{"compound": "LaIrPdSb2", "space_group": "P4/nmm", "system": "-4.5% uniaxial strain along [001]", "method": "vdW-DF-C09", "N(E) within ~0.2 eV of EF [states/eV per atom]": 0.447}
{"compound": "AsBaPt2", "space_group": "I-42d, no. 122", "method": "r²SCAN+SOC", "N(E) within ~0.2 eV of EF [states/eV per atom]": 0.312}
{"compound": "B19 IrW", "system": "[001]–[100] shear strain: +3.38%", "method": "HSE06", "N(E) within ~0.2 eV of EF [states/eV per atom]": 0.482, "Fermi velocity averaged over the Fermi surface [10⁵ m/s]": 6.459}
{"compound": "MoPt3", "space_group": "Pm-3m, no. 221", "system": "-1.5% (001) biaxial strain", "method": "AM05", "N(E) within ~0.2 eV of EF [states/eV per atom]": 1.490, "maximum local spin moment [Bohr magnetons]": 0.000}
{"compound": "B2Co2LaO3Y2", "space_group": "I4/mmm, no. 139", "method": "r2SCAN", "N(E) within ~0.2 eV of EF [states/eV per atom]": 0.318}
{"compound": "CaF6InV", "space_group": "P312, no. 149", "system": "-1% [0001] uniaxial strain", "method": "PBEsol", "N(E) within ~0.2 eV of EF [states/eV per atom]": 0.903, "spin polarization around the Fermi energy [%]": 100, "maximum local spin moment [Bohr magnetons]": 1.857, "strain energy [meV per atom]": 0.270, "σ_uniaxial (tensile > 0) [GPa]": -0.176}
{"compound": "CoNi3Si4", "space_group": "R3, no. 146", "system": "+2% (11-20) biaxial strain", "method": "r2SCAN", "N(E) within ~0.2 eV of EF [states/eV per atom]": 0.261, "strain energy [meV per atom]": 8.926, "⟨σ∥⟩ (tension positive) [GPa]": 6.353}
{"compound": "Al2Mn2NiTi2V", "space_group": "P-4m2, no. 115", "method": "TM", "N(E) within ~0.2 eV of EF [states/eV per atom]": 1.176, "spin polarization around the Fermi energy [%]": -20.26, "maximum local spin moment [Bohr magnetons]": 2.629}
{"compound": "Ir2V3Zr3", "space_group": "Pmm2, no. 25", "method": "r2SCAN", "N(E) within ~0.2 eV of EF [states/eV per atom]": 0.939}
{"compound": "Ce2NOCl", "space_group": "P3m1", "method": "PBEsol", "N(E) within ~0.2 eV of EF [states/eV per atom]": 2.116, "spin polarization around the Fermi energy [%]": 92.14, "G_VRH [GPa]": 40.33, "Young's modulus (Voigt–Reuss–Hill average) [GPa]": 102.4, "elastic modulus C11 [GPa]": 155.7, "elastic modulus C12 [GPa]": 80.95}
{"compound": "Se2Sn2TiZr", "space_group": "P4mm, no. 99", "system": "P = 4 GPa", "method": "N12", "N(E) within ~0.2 eV of EF [states/eV per atom]": 0.410}
{"compound": "h-Al2Ti", "system": "+1.5% (100) biaxial strain", "method": "N12", "N(E) within ~0.2 eV of EF [states/eV per atom]": 0.435, "strain energy [meV per atom]": 3.983, "⟨σ∥⟩ (tension positive) [GPa]": 3.185}
{"compound": "C4Cr2MoTa", "space_group": "Pmm2, no. 25", "system": "uniaxial [010] strain of +1.5%, laterally clamped", "method": "LDA", "N(E) within ~0.2 eV of EF [states/eV per atom]": 0.489}
{"compound": "AlC2GaTi4", "space_group": "P-6m2, no. 187", "method": "rVV10", "N(E) within ~0.2 eV of EF [states/eV per atom]": 0.359}
{"compound": "Au2CuSn4", "space_group": "R-3m, no. 166", "method": "r²SCAN+SOC", "N(E) within ~0.2 eV of EF [states/eV per atom]": 0.373}
{"compound": "FeHf2Mn3", "space_group": "R-3m, no. 166", "method": "r2SCAN", "N(E) within ~0.2 eV of EF [states/eV per atom]": 0.730, "spin polarization around the Fermi energy [%]": 58.34, "maximum local spin moment [Bohr magnetons]": 1.772}
{"compound": "A15 V3Pd", "space_group": "Pm-3n", "system": "+1.5% uniaxial strain along [111], other dimensions held", "method": "r2SCAN", "N(E) within ~0.2 eV of EF [states/eV per atom]": 1.509, "strain energy [meV per atom]": 2.862, "σ_uniaxial (tensile > 0) [GPa]": 4.392}
{"compound": "As2NNi2Sr2", "space_group": "C2/m, no. 12", "system": "uniaxial [001] strain of +2%, laterally clamped", "method": "r²SCAN+rVV10", "N(E) within ~0.2 eV of EF [states/eV per atom]": 0.590}
{"compound": "GeRu8", "space_group": "I4/mmm, no. 139", "method": "optB86b-vdW", "N(E) within ~0.2 eV of EF [states/eV per atom]": 0.885}
{"compound": "Ba3Ni", "space_group": "Cmmm", "method": "LDA", "N(E) within ~0.2 eV of EF [states/eV per atom]": 0.811, "Fermi velocity averaged over the Fermi surface [10⁵ m/s]": 3.023}
{"compound": "Ni2Te6V", "space_group": "C2/m, no. 12", "method": "BEEF-vdW", "N(E) within ~0.2 eV of EF [states/eV per atom]": 0.551, "spin polarization around the Fermi energy [%]": 28.35, "maximum local spin moment [Bohr magnetons]": 1.724}
{"compound": "Pt2Se6V", "space_group": "P-3m1, no. 164", "system": "using the VPt2S6 cell parameters", "method": "TM", "N(E) within ~0.2 eV of EF [states/eV per atom]": 0.345, "spin polarization around the Fermi energy [%]": 65.01, "maximum local spin moment [Bohr magnetons]": 1.368}
{"compound": "AlCo2Ta", "space_group": "Fm-3m, no. 225", "system": "+0.5% (001) biaxial strain", "method": "r2SCAN", "N(E) within ~0.2 eV of EF [states/eV per atom]": 0.203, "Fermi velocity averaged over the Fermi surface [10⁵ m/s]": 4.841, "spin polarization around the Fermi energy [%]": 100, "maximum local spin moment [Bohr magnetons]": 1.169, "strain energy [meV per atom]": 0.684, "⟨σ∥⟩ (tension positive) [GPa]": 1.746, "experiment": "unstrained AlCo2Ta (Fm-3m): ordered moment = 0.75 μB (for Co)"}
{"compound": "Y2ZrIr3", "space_group": "P4/mmm", "system": "-1% biaxial strain in the (001) plane", "method": "PBEsol", "remark": "doubtful", "N(E) within ~0.2 eV of EF [states/eV per atom]": 0.421, "strain energy [meV per atom]": 3.238}